{"formula": "hafnium zirconium titanium oxide HfZr₂TiO₈", "sg": "Pmm2", "xc": "hybrid DFT (HSE06)", "computed energy band gap [eV]": 4.29}
{"formula": "GeSi₂", "sg": "C2/m", "case": "biaxially strained by +1.5% in the (001) plane", "xc": "DFT (PBEsol)", "computed energy band gap [eV]": 0.23}
{"formula": "CN₃Nb₂Ta₂", "sg": "I4/mmm", "case": "P = 2.5 GPa", "xc": "LAK", "computed energy band gap [eV]": 0.00}
{"formula": "lanthanum palladium boride LaPd₃B", "sg": "Pm3̄m", "case": "P = 4 GPa", "xc": "LAK", "computed energy band gap [eV]": 0.00}
{"formula": "lanthanum titanium bismuth oxide LaTi₂BiO₆", "sg": "Cm", "xc": "DFT (PBEsol)", "computed energy band gap [eV]": 0.00}
{"formula": "stishovite (silicon dioxide)", "sg": "P4₂/mnm", "measured": "optical gap = 8.75 eV (single crystal, 290 K, optical absorption threshold)", "xc": "GW (G0W0@PBE)", "computed energy band gap [eV]": 7.94}
{"formula": "SnGeSi6O16", "sg": "C2", "xc": "HSE06@PBE", "computed energy band gap [eV]": 5.86}
{"formula": "A15 SnTa₃", "measured": "band gap = 0 eV (A15, a metal, no gap)", "xc": "DFT (PBE)", "computed energy band gap [eV]": 0.00}
{"formula": "ruthenium nickel silicide RuNiSi₄", "sg": "P4/mmm", "xc": "AM05", "computed energy band gap [eV]": 0.00}
{"formula": "GeSb₄SnTe₈", "sg": "R3̄m", "xc": "hybrid DFT (HSE06)", "computed energy band gap [eV]": 0.38}
{"formula": "Al₆As₂PSb₃", "sg": "Pm", "xc": "hybrid DFT (HSE06)", "computed energy band gap [eV]": 1.22}
{"formula": "CNbSiSn", "sg": "Cm", "case": "lattice fixed to that of GeSiCSn", "xc": "DFT (PBEsol)", "computed energy band gap [eV]": 0.00}
{"formula": "tetragonal lead titanium oxide", "xc": "DFT (PBE)", "computed energy band gap [eV]": 1.96}
{"formula": "sodium copper oxide NaCuO", "sg": "I4/mmm", "case": "(001) biaxial strain, ε∥ = +2%, ε⊥ = 0", "xc": "DFT (PBEsol)", "computed energy band gap [eV]": 1.18}
{"formula": "strontium iron bismuth oxide Sr₂FeBiO₆", "sg": "P4/mmm", "xc": "LAK", "computed energy band gap [eV]": 0.00}
{"formula": "Co3PbN", "sg": "Pm-3m", "xc": "DFT (PBE)", "computed energy band gap [eV]": 0.00}
{"formula": "hafnium titanium sulfide Hf₂TiS₆", "case": "sheet, under an in-plane biaxial strain of -0.5%", "xc": "DFT (PBEsol)", "computed energy band gap [eV]": 0.46}
{"formula": "CMoNTa", "sg": "P3m1", "case": "under +2.4% shear between [0001] and [11̄00]", "xc": "revTPSS", "computed energy band gap [eV]": 0.00}
{"formula": "SSeZr", "sg": "P3m1", "measured": "SSeZr (alloy, P-3m1): band gap = 1.32 eV (optical absorption)", "xc": "PBE+D3(BJ)", "computed energy band gap [eV]": 0.41}
{"formula": "Al₄AsPS₃", "sg": "P6̄m2", "xc": "DFT (PBEsol)", "computed energy band gap [eV]": 0.00}
{"formula": "HZO (HfZrO₄)", "sg": "Pc", "xc": "DFT (r2SCAN)", "computed energy band gap [eV]": 4.50}
{"formula": "ScAlO3", "sg": "R-3c", "case": "at 15 GPa", "xc": "DFT (LDA)", "computed energy band gap [eV]": 4.06}
{"formula": "HfTa2ZrSi4", "sg": "Pmm2", "case": "+3% biaxial strain in the (001) plane, other dimensions held", "xc": "DFT (PBEsol)", "computed energy band gap [eV]": 0.00}
{"formula": "zirconium titanate (ZrTiO₄)", "sg": "I4̄m2", "measured": "ZrTiO4 (alloy, Pbcn): band gap = 3.65 eV (diffuse reflectance at room temperature)", "xc": "DFT (PBEsol)", "computed energy band gap [eV]": 2.23}
{"formula": "SnSiO4", "sg": "Cc", "case": "-1.2% uniaxial strain along [010]", "xc": "HSE06@PBE", "computed energy band gap [eV]": 4.87}
{"formula": "GaAlAs2", "sg": "P1", "case": "P1 order", "xc": "DFT (r2SCAN)", "computed energy band gap [eV]": 1.46}
{"formula": "indium gallium scandium nitride In₂GaScN₄", "sg": "P3m1", "case": "lattice fixed to that of In₂GaAlN₄", "xc": "DFT (PBEsol)", "computed energy band gap [eV]": 1.07}
{"formula": "Ga2Te2ClI", "case": "sheet", "xc": "PW91", "computed energy band gap [eV]": 1.74}
{"formula": "zinc-blende AlAs", "sg": "F-43m", "case": "at 1 GPa", "measured": "AlAs (zinc blende, F-43m) at ambient pressure: band gap = 2.1 eV (photoresponse of surface barrier contact)", "xc": "WC", "computed energy band gap [eV]": 1.32}
{"formula": "WZ indium(III) phosphide", "measured": "InP (P63mc): band gap = 1.42 eV (nanostructure, 300 K, photoluminescence)", "xc": "DFT (PBEsol)", "computed energy band gap [eV]": 0.64}
{"formula": "Al3In2As3Sb2", "sg": "Cm", "xc": "HSE06@PBE", "computed energy band gap [eV]": 1.29}
{"formula": "ZnO", "sg": "P42/mmc", "measured": "ZnO (P63mc): band gap = 3.25 eV", "xc": "DFT (PBEsol)", "computed energy band gap [eV]": 0.00}